DFT results

1. (100)-oriented LaTiO3 surface [C2/m], 13.1 Å thick film: HISS+SOC (remark: doubtful) calculated energy gap 0.4 eV; vs experiment: bulk LaTiO3 (Pnma): band gap = 0.2 eV (300 K, optical conductivity)
2. (11-20)-oriented InVSe2 surface [P-6m2], 9.8 Å thick film: DFT-HSE06 calculated energy gap 0.0 eV
3. Zn5SeTe4 [I-4m2]: DFT-HSE06 calculated energy gap 2.0 eV
4. Sr2CoCuP2 [P-6m2], (11-20) surface, 5.9 Å film: HSE12s calculated energy gap 0.8 eV
5. Pt3Ni2Au [P4/mmm]: DFT-PBEsol calculated energy gap 0.0 eV
6. (100)-oriented CaZnGa3 surface [I-4m2], 4.2 Å thick film: HSE12 calculated energy gap 0.0 eV
7. (100)-oriented Ni2AuIn2 surface [P4/mbm], 13.7 Å thick film: DFT-HSE06 calculated energy gap 0.0 eV
8. CoTi2Ge2 [P4/mbm], (100) surface, 6.1 Å film: DFT-HSE06 calculated energy gap 0.0 eV
9. LaRhAsF [P4/nmm]: HSE12s calculated energy gap 0.0 eV
10. (010)-oriented In2GaAl2As5 surface [Imm2], 4.1 Å thick film: HISS+SOC calculated energy gap 2.5 eV
11. IrRhZnSn, (110)-cut slab, thickness ≈ 9 Å, Ru substituted for the outermost Ir: DFT-HSE06 calculated energy gap 0.0 eV
12. Bi2SSeTe [Pm]: HSEsol calculated energy gap 0.7 eV
13. (11-20)-oriented CsLiTlBi surface [R3m], 4.9 Å thick film: HSE12 calculated energy gap 1.6 eV
14. CoCuSn4 [R-3m], (11-20) surface, 4.4 Å film: DFT (LDA) calculated energy gap 0.0 eV
15. Au6In2Bi3Sb [Pm]: DFT-HSE06 calculated energy gap 0.0 eV
16. K4HgP2 [R-3m]: DFT-PBEsol calculated energy gap 1.0 eV
17. (101)-oriented Mg5Ag4Cu surface [P4/mmm], 12.6 Å thick film: HSE12s calculated energy gap 0.0 eV
18. (100)-oriented YB surface [Cmcm], 3.5 Å thick film: DFT-HSE06 calculated energy gap 0.0 eV
19. Y2Zn2Al [P4/mbm]: BLYP calculated energy gap 0.0 eV
20. BaRhCuSn2 [F222]: DFT (LDA) calculated energy gap 0.0 eV
21. Cs3AgAuI [C2/c]: mTASK calculated energy gap 3.8 eV
22. (100)-oriented Si7C surface [I-42m], 10.3 Å thick film: r2SCAN+rVV10 calculated energy gap 0.2 eV
23. GaAsO4 [C222_1]: HSE12s calculated energy gap 5.9 eV
24. tetragonal antiperovskite Li2HOCl, 2D form, layer number N = 1: HSE06+D3(BJ) calculated energy gap 4.9 eV
25. (110)-oriented CaLaZn surface [I4mm], 5.1 Å thick film: DFT-PBEsol calculated energy gap 0.0 eV
26. (100)-oriented Sb2OS2 surface [Cmc2_1], 3.9 Å thick film: DFT-HSE06 (remark: doubtful: the cells may differ in a second way, such as a distortion that only some of them made, so their differences needn't come from the stated change) calculated energy gap 2.1 eV
27. (11-20)-oriented AuSnAs surface [P3m1], 3.9 Å thick film: DFT-HSE06 calculated energy gap 0.0 eV
28. (001)-oriented CaPdIn2 surface [Cmcm], 11.6 Å thick film: DFT-HSE06 calculated energy gap 0.0 eV
29. BaY4In5 [P4/mmm]: DFT-PBEsol calculated energy gap 0.0 eV
30. Sr2PdIn2, (001)-cut slab, ≈11-Å-thick layer with the outermost In substituted by Al, indices in the ordered crystal's lattice basis: DFT-HSE06 calculated energy gap 0.0 eV
31. CdIn2GeAs4 [I-42m], (100) surface, 9.0 Å film: DFT-r2SCAN calculated energy gap 0.6 eV
32. CaPd2GeSi [I4mm], (100) surface, 8.4 Å film: HSEsol+SOC calculated energy gap 0.0 eV